Calculated properties

Zr3Ge (space group Pm-3m) by mBEEF => formation energy from the elements -0.4 eV per atom
Pb3SnS4 (lead tin sulfide) (space group Amm2, No. 38), +1.6% biaxial strain in the (001) plane by rVV10 => atomic volume 27 Å^3/atom
Rh-Cu compound RhCu (space group P4mm, No. 99), on the lattice of PtCu by DFT-LDA => DOS within ~0.2 eV of EF 1.335 states/eV per atom
SrCu2Al (space group R-3m) by MS0 => formation energy from the elements -0.3 eV per atom
ScInS2 (scandium indium sulfide) (space group R3m, No. 160) by DFT-LDA => formation energy from the elements -1.4 eV per atom
AlTi4C2As (space group P-6m2, No. 187) by r2SCAN meta-GGA => resistivity ρ at 300 K 34 micro-ohm cm
ilmenite magnesium metatitanate, +3% biaxial strain in the (11-20) plane by BEEF-vdW => energy difference ΔE with respect to the unstrained lattice 15.55 meV per atom, average in-plane stress (tensile positive) 7.726 GPa
ordered In0.25Al0.75Sb0.25As0.75 (space group P3m1, No. 156), +1.5% biaxial strain in the (10-10) plane by optB88-vdW (remark: doubtful: the gap is so narrow that the bands may be crossed or inverted) => calculated min. direct gap 0.119 eV
GeBi4Te7 (space group P-3m1, No. 164), -1.6% uniaxial strain along [11-20] by r2SCAN+rVV10 => energy difference ΔE with respect to the unstrained lattice 1.534 meV per atom, axial stress under uniaxial loading (tensile positive) -0.922 GPa
ordered In0.75Ga0.25Sb (space group I-42m, No. 121) by PET-OMAD-S (machine-learned potential) => Voigt–Reuss–Hill shear modulus 20.94 GPa, VRH Young's modulus 54.01 GPa, elastic tensor component C11 60.69 GPa, elastic tensor component C12 33.78 GPa, elastic tensor component C13 33.60 GPa, elastic tensor component C33 62.10 GPa
ordered Cd0.5Hg0.25Zn0.25Se (space group Cm, No. 8), -0.8% biaxial strain in the (001) plane by GGA-PBEsol => lowest ω_opt(Γ) (< 0 if imaginary) 22.55 1/cm
CdSiP2 (space group I-42d), at 2 GPa by GGA-PBEsol (remark: without LO-TO splitting) => highest optical phonon frequency at Γ 493 1/cm
CoGe2 (cobalt digermanide) (space group Fm-3m, No. 225) by PBEsol+DMFT => long-time d-shell moment in the paramagnet (maximum over sites) 0.088 Bohr magnetons, maximum equal-time d-shell moment 1.332 Bohr magnetons, effective mass enhancement 1.184
InCd2PN4 (space group Pmn21, No. 31) by DFT-LDA => calculated min. direct gap 0.274 eV
HgAcO6I (space group P312, No. 149), +3% biaxial strain in the (0001) plane by MACE-MPA-0 (machine-learned potential) => atomic volume 16 Å^3/atom
stannite-type CZTSe, -2% biaxial strain in the (110) plane by HISS => atomic volume 23 Å^3/atom [experiment: unstrained Cu2ZnSnSe4 (I-42m): volume 22.93 Å³/atom (diffraction)]